Calculations on antifluorite Rb2S in Fm-3m, cubic with PET-MAD-S 1.6 (machine-learned potential) yield a volume of 38.9 A^3/atom. In experiments on it, the volume is 37.31 Å³/atom (diffraction).
With DFT (r2SCAN), we obtain for SrH2 in Fm-3m a volume of 16.8 A^3/atom. Experimentally, SrH2 (Pnma) has a volume of 14.93 Å³/atom (293 K, diffraction).
With SevenNet-0 (machine-learned potential), we obtain for cubic Cd3In in Pm-3m, cubic a volume of 24.4 A^3/atom.
Calculations on InSb with PET-OMAD-S (machine-learned potential) yield a volume of 34.6 A^3/atom. Measurements on it find a volume of 33.98 Å³/atom (diffraction).
With rev-vdW-DF2, we obtain for hexagonal NbSSe in P63mc, hexagonal (at 1 GPa) a volume of 20.3 A^3/atom.
Calculations on monoclinic La4Y2O9 in C2/m, monoclinic (-1.5% biaxial strain in the (001) plane) with PET-OMat-S (machine-learned potential) yield a volume of 15.3 A^3/atom.
With PET-OMat-S (machine-learned potential), we obtain for tetragonal TiVO4 in P-421m, tetragonal (+2% uniaxial strain along [110]) a volume of 10.6 A^3/atom.
Calculations on MgO with PET-OMat-S+D3(BJ) (machine-learned potential) yield a volume of 9.3 A^3/atom. Experiment gives it a volume of 9.34 Å³/atom (300 K, diffraction).
Calculations on monoclinic InGa3N4 in Pm, monoclinic with DFT (PBE) yield a volume of 12.8 A^3/atom.
Calculations on orthorhombic Ag5PS4I2 in Amm2, orthorhombic with r2SCAN+D3(BJ) yield a volume of 23.6 A^3/atom.
Calculations on rutile (TiO2) (+3% uniaxial strain along [110]) with GFN1-xTB (tight binding) yield a volume of 9.5 A^3/atom. Experimentally, unstrained TiO2 (P42/mnm) has a volume of 10.41 Å³/atom (diffraction).
With GFN1-xTB (tight binding), we obtain for Mo2S3Se in P3m1 (+1% uniaxial strain along [11-20]) (remark: doubtful: it relaxed to a cell whose proportions differ from the given one's by over 8%) a volume of 18.6 A^3/atom.
Calculations on La2PN in P4/mmm with DFT (r2SCAN) yield a volume of 23.6 A^3/atom.
With DFT (PBE), we obtain for Ge5SiN8 in F-43m (+1.5% uniaxial strain along [001]) a volume of 10.0 A^3/atom.
Calculations on trigonal K3NaCr2O8 (+1% biaxial strain in the (10-10) plane) with CHGNet 0.3.0 (machine-learned potential) yield a volume of 17.2 A^3/atom. Experiment gives unstrained K3NaCr2O8 (P-3m1) a volume of 15.96 Å³/atom (diffraction).
With DFT (PBE), we obtain for rhombohedral HgZnS2 in R3m, rhombohedral a volume of 23.4 A^3/atom.